DFT results

r2SCAN run on Ti₄SiC₃ MAX phase finished: energy of formation = -0.99 eV per atom
PBEsol run on K2BaIrO4 in I-4m2, -1% biaxial strain in the (001) plane finished: volume = 17.0 Å³ per atom
HSE06 run on MoNbS₂Se₂ in R3m, No. 160, at 3 GPa finished: calculated band gap = 0.00 eV
HSE06 run on Pb₃O₄ in Pbam, No. 55, +1% uniaxial strain along [100], other dimensions held finished: mean electron mass = 0.47 electron masses
r2SCAN run on PdMn₂Cr in Fm3̄m, No. 225 finished: density of states within about 0.2 eV of the Fermi level = 0.757 states/eV per atom, mean Fermi velocity = 2.561 10⁵ m/s, spin polarisation near the Fermi level = -10.76 %, largest spin moment on one atom = 4.048 μB
rigid-ion Morse (force field) run on TiMgSi₂O₇ in C2, No. 5 (remark: without LO-TO splitting) finished: top optical phonon = 977 cm⁻¹
optB88-vdW run on AuLaO₂ in Pnnm, No. 58, +0.5% biaxial strain in the (010) plane (remark: doubtful) finished: hole mass (harmonic mean over directions) = 1.030 m_e
PBEsol run on GaAgAu₄ in Cmmm, No. 65 finished: density of states within about 0.2 eV of the Fermi level = 0.314 states/eV per atom, shear modulus (Hill average) = 22.75 GPa, Young's modulus (Hill average) = 64.92 GPa, Poisson's ratio (Hill average) = 0.427, longitudinal speed of sound in a polycrystal = 3.340 km/s, transverse speed of sound in a polycrystal = 1.193 km/s
SCAN run on Ga₂Si₄O₁₁ in P1̄, No. 2 (remark: doubtful) finished: hole mass (harmonic mean over directions) = 5.360 m_e
SOGGA run on RhNb in Cmmm, No. 65 finished: energy of formation = -0.39 eV per atom
PBEsol run on Cr₂ScGe₂ in I4/mmm, No. 139 finished: density = 6.278 g/cm³, mean distance to the nearest neighbour = 2.520 Å, lattice constant a = 3.782 Å, lattice constant c = 10.88 Å, mean distance from the Sc site to its 16 nearest neighbours = 3.123 Å
PET-OMat-S (machine-learned potential) run on CaNi2Sb2 in P4/nmm finished: energy relative to the I4/mmm structure = -33.57 meV/atom
PBEsol run on PdBaSb in P6₃/mmc, No. 194 finished: calculated band gap = 0.00 eV
r2SCAN run on CdPb₅SeTe₅ in P3m1, No. 156 finished: energy of formation = -0.51 eV per atom
OFR2 run on AgPt₄Sr₂Sb₃ in P4̄m2, No. 115, -4.5% uniaxial strain along [001] finished: calculated band gap = 0.00 eV
r2SCAN+SOC run on AlGaIn₂As₄ in I4̄2m, No. 121 (remark: doubtful: it includes the strain energy of another functional's geometry) finished: energy of formation = -0.45 eV per atom
vdW-DF3-opt1 run on InPd₃ in Pm3̄m, No. 221 finished: density of states within about 0.2 eV of the Fermi level = 0.827 states/eV per atom, mean Fermi velocity = 3.492 10⁵ m/s
r2SCAN run on MgTaRuCu in F-43m finished: volume = 15.0 Å³ per atom
PBEsol run on MnCu3Zn4 in P4/mmm, +0.75% biaxial strain in the (100) plane finished: net moment = 0.32 μB per atom
SevenNet-0 (machine-learned potential) run on AuIrRh₂Mg₄ in R3̄m, No. 166 finished: volume = 15.7 Å³ per atom
TM run on PbGeTe₆ in P4/mmm, No. 123 (remark: doubtful: it includes the strain energy of another functional's geometry) finished: energy of formation = -0.01 eV per atom
PET-OMat-S (machine-learned potential) run on InPd₄Sn in Cmmm, No. 65 finished: volume = 17.2 Å³ per atom
PBEsol run on GdSF in P4/nmm, No. 129 finished: volume = 16.3 Å³ per atom [lab value: volume 16.75 Å³/atom (diffraction)]
r2SCAN run on SnAuAg₂ in P3m1, No. 156 finished: volume = 19.6 Å³ per atom